DFT results

TaV₂Ga₂ (space group P4/mbm) was studied in GGA-PBE, where its E_form equals -0.18 eV atom⁻¹.
ReC2 (space group P63/mmc) was studied in PW91, where its E_form equals 1.31 eV atom⁻¹.
Hf₂ZrTiS₈ (space group I4̄2m) was studied in SevenNet-l3i5+D3(BJ) (machine-learned potential), where its E_form equals -1.41 eV atom⁻¹.
NaSn₂ (space group I4/mmm) was studied in PBE+D3(BJ), where its E_form equals -0.16 eV atom⁻¹. Experiment gives NaSn2 (phase not stated) a formation enthalpy of -20 kcal/mol (298 K).
Within PBE+U, CsCuMnF₆ (space group C2/c) is found to have an E_form of -2.59 eV atom⁻¹.
B2NP (space group P-6m2) was studied in PBE+D3, where its E_form equals 0.13 eV atom⁻¹.
Within GGA-PBE, cubic perovskite caesium manganese fluoride (remark: doubtful: it includes the strain energy of another functional's geometry) is found to have an E_form of -2.48 eV atom⁻¹.
HgGeO3 (space group R32) was studied in GGA-PBE, where its E_form equals -0.91 eV atom⁻¹.
chromium monoarsenide (space group P6₃/mmc) was studied in optB88-vdW (remark: doubtful: it includes the strain energy of another functional's geometry), where its E_form equals -0.14 eV atom⁻¹.
Pt₃NiGeSi₃ (space group Pm) was studied in PET-OMat-S (machine-learned potential), where its E_form equals -0.55 eV atom⁻¹.
Within PET-OMat-S (machine-learned potential), AuAgZn₆ (space group R3̄m) is found to have an E_form of -0.04 eV atom⁻¹.
Within r²SCAN, B2 nickel monoaluminide (space group Pm3̄m) is found to have an E_form of -0.70 eV atom⁻¹. When NiAl (Pm-3m) is measured, the formation enthalpy is -120 kJ/mol (thermochemical measurement).
TiTaWN₃ (space group Pm) was studied in r²SCAN, where its E_form equals -1.24 eV atom⁻¹.
Within PBE+U, Na₂V₂B₂O₇ (space group P3̄1c) is found to have an E_form of -2.49 eV atom⁻¹.
Within r²SCAN, SrAg2ZrTe4 (space group Cmm2) is found to have an E_form of -0.86 eV atom⁻¹.
K₃NbO₈ (space group I4̄2m) was studied in GGA-PBEsol, where its E_form equals -1.66 eV atom⁻¹.
CoNiCu2 (space group Cmmm) was studied in r²SCAN (remark: doubtful: it includes the strain energy of another functional's geometry), where its E_form equals 0.13 eV atom⁻¹.
Within SevenNet-l3i5 (machine-learned potential), Hf₃ZrO₈ (space group P4̄3m) is found to have an E_form of -3.43 eV atom⁻¹.
Within PBE+U, Na₃Li₂VO₄ (space group Pmn2₁) is found to have an E_form of -1.92 eV atom⁻¹.
Na4MgTe2Cl2 (space group I4/mmm) was studied in GGA-PBE, where its E_form equals -1.19 eV atom⁻¹.
AuNiCu4Ga4 (space group P4mm) was studied in SevenNet-0 (machine-learned potential), where its E_form equals -0.06 eV atom⁻¹.
Na₁₂Hg₂CuAgO₈ (space group Amm2) was studied in GGA-PBE, where its E_form equals -1.00 eV atom⁻¹.
CsRbBr₂ (space group P3̄m1) was studied in r²SCAN, where its E_form equals -2.07 eV atom⁻¹.
Ga₂CO (space group P6̄m2) was studied in SevenNet-l3i5 (machine-learned potential), where its E_form equals -0.41 eV atom⁻¹.
Within MACE-MPA-0 (machine-learned potential), AsGaSe₂Te (space group R3m) (remark: doubtful: it includes the strain energy of another functional's geometry) is found to have an E_form of -0.25 eV atom⁻¹.
Mg₃HgTe₄ (space group R3m) was studied in SevenNet-0 (machine-learned potential), where its E_form equals -0.72 eV atom⁻¹.
In₂GaAlAs₄ (space group P3m1) was studied in r2SCAN+D3(BJ) (remark: doubtful: it includes the strain energy of another functional's geometry), where its E_form equals -0.39 eV atom⁻¹.
Within r²SCAN, Cs2AgAuI3Cl3 (space group Amm2) (Amm2 order with 33% unlike pairs) (remark: doubtful: it includes the strain energy of another functional's geometry) is found to have an E_form of -1.13 eV atom⁻¹.
C15 CaPt2 (space group Fd-3m) was studied in PET-OMat-S (machine-learned potential), where its E_form equals -0.95 eV atom⁻¹.
Within r²SCAN, InAlO₃ (space group R32) (ordering with R32 symmetry, 88% of pairs unlike) (remark: doubtful: it includes the strain energy of another functional's geometry) is found to have an E_form of -2.44 eV atom⁻¹.
IrCoNi₂Al₄ (space group Pmmm) was studied in r²SCAN (remark: doubtful: it includes the strain energy of another functional's geometry), where its E_form equals -0.74 eV atom⁻¹.
InSc₃O₆ (space group Pm) was studied in GGA-PBE, where its E_form equals -2.91 eV atom⁻¹.